Calculated properties

TaIrRh<sub>2</sub> (#123) was studied in DFT-PBEsol, where its volume equals 14.4 Å³ per atom.
Within DFT-r2SCAN, AgCu2Ge (Fm-3m) is found to have a density of 8.998 g/cm³, a mean distance to the nearest neighbour of 2.642 Å, a lattice constant a of 6.101 Å and a mean distance from the Ag site to its 8 nearest neighbours of 2.642 Å.
Within DFT-PBEsol, ordered Sn<sub>0.5</sub>Si<sub>0.5</sub>O<sub>2</sub> (#82) (remark: without LO-TO splitting) is found to have a top optical phonon of 938 cm⁻¹.
Within DFT-PBEsol, otavite (CdCO3) (R-3c) (+0.75% uniaxial strain along [0001]) is found to have a mean transverse strain of -0.207 %.
rock-salt TiC (Fm-3m) (-0.5% uniaxial strain along [111]) was studied in PW91, where its density of states within about 0.2 eV of the Fermi level equals 0.146 states/eV per atom.
TaMoC<sub>2</sub> (#164) was studied in DFT-PBEsol, where its elastic Debye temperature equals 630.2 K.
rock-salt CaS (#225) ((111) biaxial strain, ε = +1.6%) was studied in DFT (LDA), where its volume equals 22.2 Å³ per atom. Experimentally, unstrained CaS (Fm-3m) has a volume of 23.03 Å³/atom (diffraction).
Within DFT (LDA), Ti<sub>2</sub>Ag (#139) is found to have a density of states within about 0.2 eV of the Fermi level of 0.777 states/eV per atom and a mean Fermi velocity of 3.196 10⁵ m/s.
Within WC, YLu<sub>2</sub>B<sub>6</sub> (#166) is found to have a computed band gap of 0.00 eV.
Within MACE-MPA-0 (machine-learned potential), Ta<sub>2</sub>VN<sub>3</sub> (#189) (remark: without LO-TO splitting) is found to have a top optical phonon of 601 cm⁻¹.
TlYTe<sub>2</sub> (#166) (same cell size and shape as TlSbTe<sub>2</sub>) was studied in PBE0, where its computed smallest direct gap equals 2.114 eV.
Ba<sub>2</sub>HfO<sub>4</sub> (#139) was studied in PET-OMAD-S (machine-learned potential) (remark: without LO-TO splitting), where its top optical phonon equals 525 cm⁻¹.
TiNbMoRh (#216) was studied in DFT (LDA), where its density of states within about 0.2 eV of the Fermi level equals 0.521 states/eV per atom and its mean Fermi velocity equals 3.373 10⁵ m/s.
Ni<sub>3</sub>Si (#221) (under 1.5 GPa) was studied in GFN1-xTB (tight binding), where its volume equals 12.3 Å³ per atom.
Within revPBE, AlAs (-1.6% axial strain in the [001] direction) is found to have an energy relative to the unstrained cell of 1.377 meV/atom and a uniaxial stress, positive in tension of -1.133 GPa.
Within AM05, zinc-blende BeSe ((001) in-plane biaxial strain of -2.25%, no out-of-plane cell relaxation) is found to have a mean electron mass of 0.34 electron masses.
Within DFT-PBEsol, CaCuSe2 (P4/mmm) is found to have a lowest optical phonon at the zone centre (negative if imaginary) of -51.45 cm⁻¹.
RbYS<sub>2</sub> (#166) ((0001) in-plane biaxial strain of +1.6%, no out-of-plane cell relaxation) was studied in SevenNet-l3i5 (machine-learned potential), where its energy relative to the unstrained cell equals 4.425 meV/atom and its mean in-plane stress, positive in tension equals 1.550 GPa.
Within DFT-r2SCAN, Mo (shear strain of +4.5% between the [110] and [001] directions) is found to have a density of states within about 0.2 eV of the Fermi level of 0.561 states/eV per atom, a mean Fermi velocity of 8.464 10⁵ m/s, a Drude plasma energy (mean over directions) of 8.730 eV, a resistivity times mean free path, ρλ (mean over directions) of 6.152 10⁻¹⁶ Ω m², an energy relative to the unstrained cell of 10.64 meV/atom and a shear stress of 4.619 GPa. Experimentally, Mo (Im-3m) has a product of resistivity and mean free path of 6.2 10⁻¹⁶ Ω m² (film, 295 K, by Fuchs' model, Fuchs-Sondheimer fit of resistivity against thickness). Experimentally, unstrained Mo (Im-3m) has a plasma energy of 5.78 eV (from infrared Drude fit, optical).
zinc-blende BeS (+3% axial strain in the [111] direction) was studied in PET-OMAD-S (machine-learned potential), where its lowest optical phonon at the zone centre (negative if imaginary) equals 540.6 cm⁻¹.
Within DFT (LDA), Rb6TeSe2 (Immm) (remark: doubtful) is found to have a hole mass (harmonic mean over directions) of 2.082 m_e.
Within Stillinger-Weber (force field), Hg<sub>2</sub>ZnTe<sub>3</sub> (#119) is found to have a shear modulus (Hill average) of 15.85 GPa, a Young's modulus (Hill average) of 42.62 GPa, an elastic constant C11 of 72.33 GPa, an elastic constant C12 of 29.73 GPa, an elastic constant C13 of 36.44 GPa and an elastic constant C33 of 61.07 GPa.
niningerite (MgS) was studied in HSE06@PBE, where its computed smallest direct gap equals 4.957 eV.
Within DFT-PBEsol, CaZnC2O6 (R-3) is found to have a bulk modulus of 103 GPa.
rock-salt RbI (Fm-3m) was studied in HSE06@PBE, where its computed band gap equals 4.83 eV. When it is measured, the band gap is 6.1 eV (rocksalt).
CaGaC (#129) was studied in DFT-r2SCAN, where its density equals 3.842 g/cm³, its mean distance to the nearest neighbour equals 2.125 Å, its lattice constant a equals 3.644 Å, its lattice constant c equals 7.930 Å and its mean distance from the C site to its first shell of neighbours equals 1.895 Å.
Within SCAN, SbBN<sub>2</sub> (#115) is found to have a computed band gap of 0.00 eV.
AlB2-type ScB<sub>2</sub> (#191) ((10-10) biaxial strain, ε = +0.8%) was studied in DFT-r2SCAN, where its electron-phonon coupling constant λ equals 0.326 and its electrons' mean free path at 300 K equals 12.81 nm.
Within DFT-PBEsol, NbSiAs (#129) ((001) biaxial strain, ε = -2.4%) (remark: doubtful: the k-mesh, or the interpolation on it, may be too coarse) is found to have a resistivity from phonons at 300 K (in the basal plane) of 24.62 μΩ cm, a resistivity from phonons at 300 K (along c) of 42.02 μΩ cm, an electron-phonon coupling constant λ of 0.129 and an electrons' mean free path at 300 K of 19.22 nm. Experimentally, unstrained NbSiAs (P4/nmm) has a resistivity of 410 μΩ cm (300 K).
Within MEAM (force field), beta-CoAl is found to have a volume of 11.7 Å³ per atom.
Within optB88-vdW, C15 HfW<sub>2</sub> (-1% axial strain in the [111] direction) is found to have a density of states within about 0.2 eV of the Fermi level of 0.430 states/eV per atom.
Within DFT-PBEsol, Ni2B (I4/mcm) is found to have a bulk modulus of 278 GPa. In experiments on it, the bulk modulus is 236.8 GPa (powder, high-pressure X-ray diffraction).